Band gap: theory against experiment

emplectite (BiCuS2)
- calculated, HSE06: 1.30 eV
- calculated, GGA-PBEsol: 0.44 eV
- calculated, GGA-PBE: 0.49 eV
- experiment: 1.65 eV

SbSeI (Pnma)
- calculated, PBE0: 2.70 eV
- calculated, GGA-PBE: 1.38 eV
- calculated, LDA: 1.20 eV
- experiment: 1.61 eV (SbSI type)
- experiment: 1.7 eV

Ag8GeS6 (Pna21)
- calculated, r²SCAN: 0.95 eV
- calculated, PBE0: 2.19 eV
- calculated, HSE06: 1.53 eV
- experiment: 1.39 eV (single crystal, photocurrent quantum yield spectra)
- experiment: 1.4 eV (single crystal)

UCoAl (P-62m)
- calculated, GGA-PBEsol: 0.00 eV
- calculated, r²SCAN: 0.00 eV
- calculated, PBEsol+SOC: 0.00 eV
- experiment: 0 eV (a metal, no gap)